Calculated properties

compound & space group & system & method & result & measured \\
\hline
orthorhombic ordered Sn0.5Ge0.5O2 & No. 65 & +1% biaxial strain in the (001) plane & CHGNet 0.3.0 (machine-learned potential) & volume 11 Å³/atom & - \\
monoclinic Pb5SnS3Se3 & No. 8 & - & PET-MAD-S 1.6 (machine-learned potential) & volume 28 Å³/atom & - \\
monoclinic molybdenum diarsenide & No. 12 & - & r²SCAN & volume 17 Å³/atom & MoAs2 (C2): volume 16.77 Å³/atom (diffraction) \\
YSc2GaN4 & C2/m & -1.2% uniaxial strain along [001] & GGA-PBEsol & lattice constant a 10.26 Å; lattice constant b 4.547 Å; lattice constant c 8.891 Å; density 5.413 g/cm³; mean distance to the nearest neighbour 2.158 Å; shortest distance from N to its first shell of neighbours 2.101 Å & - \\